Computed values

Ti4C2Ge [R3m, No. 160] by rev-vdW-DF2 → volume 14.8 Å³/atom
rutile WO2 [P42/mnm, No. 136] by GGA-PBEsol → volume 11.0 Å³/atom; vs lab value: WO2 (P21/c): volume = 11.09 Å³/atom (diffraction)
Al4P3As [Amm2, No. 38], under uniaxial strain of -1.2% in the [010] direction by PET-OMAD-S+D3(BJ) (machine-learned potential) → volume 20.4 Å³/atom
CuAl3 [Pm-3m, No. 221] by PET-OMAD-S (machine-learned potential) → volume 14.7 Å³/atom